Calculated properties

## Ag2CdSiSe2Te2 (No. 42)
HISS results
calculated band-gap energy: 1.22 eV

## Pt3Au2, (0001)-oriented film, ≈12-Å-thick layer, film plane {111} in the underlying cubic frame, outermost Pt exchanged for Pd
HSEsol results
calculated band-gap energy: 0.00 eV

## Ti3Pd2PtGe2Si (Amm2)
MS2 results
calculated band-gap energy: 0.00 eV

## NbRu2Zn (Immm)
PBEsol+DMFT results
calculated band-gap energy: 0.00 eV

## TiNbSi (P-62m), (10-10) surface, 5.9 Å film
HISS+SOC results
calculated band-gap energy: 0.00 eV

## Ta3B2 (101) surface (No. 127), 8.7 Å thick film
HSE12s results
calculated band-gap energy: 0.00 eV

## HgTl4S2 (100) surface (No. 2), 3.9 Å thick film
HISS+SOC results
calculated band-gap energy: 1.85 eV

## Ba3IrO6 (010) surface (No. 12), 9.0 Å thick film
HISS results
remark: not the ground state; doubtful: the cells may differ in a second way, such as a distortion that only some of them made, so their differences needn't come from the stated change
calculated band-gap energy: 1.89 eV

## MgTa4Rh5 (No. 123)
r²SCAN+SOC results
calculated band-gap energy: 0.00 eV

## CaMg5Ga2 (100) surface (No. 71), 10.1 Å thick film
HSE06 results
calculated band-gap energy: 0.00 eV

## TaWMo3S10 (No. 8), two-dimensional structure, 2-layer
HSE06+D3(BJ) results
calculated band-gap energy: 0.00 eV

## CaSn2S3 (No. 139)
r²SCAN results
calculated band-gap energy: 0.38 eV

## In3Ga2As2Sb3 (100) surface (No. 119), 8.7 Å thick film
SOGGA results
calculated band-gap energy: 0.33 eV

## SnS (001) surface (No. 129), 17.2 Å thick film
r²SCAN results
calculated band-gap energy: 1.06 eV
measured: bulk SnS (orthorhombic (GeS-type, Pnma)): band gap 1.16 eV (single crystal, 20 K, x-polarised optical absorption)

## La2NiAgZn (001) surface (No. 11), 6.9 Å thick film
HSE06 results
calculated band-gap energy: 0.00 eV

## Y3Co2Sn3 (No. 12)
HSE12s results
calculated band-gap energy: 0.00 eV

## Sc4Pd2AgIn (R-3m), (10-10) surface, 6.8 Å film
r²SCAN+rVV10 results
calculated band-gap energy: 0.00 eV

## LaAgInGa (110) surface (No. 216), 7.5 Å thick film
HSE12+SOC results
calculated band-gap energy: 0.00 eV

## ScPt3Ga3 (No. 148)
HSE06 results
calculated band-gap energy: 0.00 eV

## Sc4ZrPd5 (101) surface (No. 123), 9.5 Å thick film
rev-vdW-DF2 results
calculated band-gap energy: 0.00 eV

## Ru2Co5, (0001) film, about 14 Å thick ({111} on the underlying cubic axes), with Fe for the outermost Ru
HSE06 results
calculated band-gap energy: 0.00 eV

## SrPt2In2 (No. 11)
PBEsol results
calculated band-gap energy: 0.00 eV

## In3Ga3S2Te4 (Cm), sheet, 1 layer
HSE06+D3 results
calculated band-gap energy: 2.06 eV

## CaMgAg4In2 (No. 12)
mBEEF results
calculated band-gap energy: 0.00 eV